Computed values

1. Cd2RuCl6 (space group C2/m, #12), interstitial hydrogen atom: r2SCAN+rVV10, against HSE06's band edges E_C − E_D 2.45 eV, defect acceptor level above the valence band edge 1.58 eV, deepest defect level measured from the nearest band edge 1.48 eV, formation energy of H_i⁺ at the VBM 0.98 eV
2. (20-21) AgSb2Se6 surface (space group P-31m, #162): r2SCAN+rVV10 E_surf 0.34 J/m^2
3. ordered Ga0.5Al0.5S (space group R3m, #160): r2SCAN+rVV10 bulk elastic modulus 36 GPa
4. lead molybdate (PbMoO4) (space group I41/amd, #141): r2SCAN0 calculated smallest valence-to-conduction band separation at the same k-point 5.05 eV, calculated band gap including spin-orbit coupling 4.82 eV, crystallographic density D_x 5.99 g/cm3, energy above the convex hull of competing phases 41 meV/atom [observed: PbMoO4 (tetragonal, I41/a): density 6.7 g/cm³ (298 K)]
5. vanadium monosulfide (VS) (space group P63/mmc, #194), (110) face: r2SCAN E_surf 1.22 J/m^2
6. BaLaCuTiO6 (space group Pma2, #28): r2SCAN+U largest atomic magnetic moment 0.69 μB, spontaneous magnetization 0.00 T, energy by which FM order is favored over the best competing order -56 meV per magnetic atom
7. PbMg39O40 (space group Fmmm): HSE06 calculated band gap including spin-orbit coupling 3.88 eV
8. potassium orthovanadate (K3VO4) (space group P213, #198): r2SCAN average volume per atom 17.7 Å³ per atom [observed: K3VO4 (I-42m): volume 17.82 Å³/atom (diffraction)]
9. Hg3(HF)2(OH)3F3 (space group P21): r2SCAN+rVV10 modulus of elasticity in shear 13 GPa, Young modulus 35 GPa
10. Li2ZnF4 (space group Cmmm, #65): r2SCAN+U, scaled to measurement Mn²⁺ luminescence energy from r2SCAN+U 1.80 eV
11. Ba6O (space group R-3): r2SCAN+rVV10 largest atomic magnetic moment 0.03 μB, spontaneous magnetization 0.03 T, absolute spin polarisation at the Fermi level 30 %
12. Cs8(N3)7(OH) (space group Pmm2): r2SCAN crystallographic density D_x 3.31 g/cm3, energy above the convex hull of competing phases 19 meV/atom, cohesive energy (E_coh) 3.88 eV/atom
13. ScTcN2 (space group Pnma, #62): r2SCAN bulk elastic modulus 257 GPa
14. zinc orthoborate (Zn3(BO3)2) (space group P-1, #2): r2SCAN+rVV10 enthalpy of formation -2.10 eV/atom
15. CaSm2NiO6 (space group P21/c, #14): r2SCAN average volume per atom 12.2 Å³ per atom
16. (001) SnTeO4F2 surface (space group P-421m, #113), against: GaN: HSE06, as a correction to r2SCAN+rVV10 IP (HSE06) 10.45 eV, electron affinity χ calculated with HSE06 7.07 eV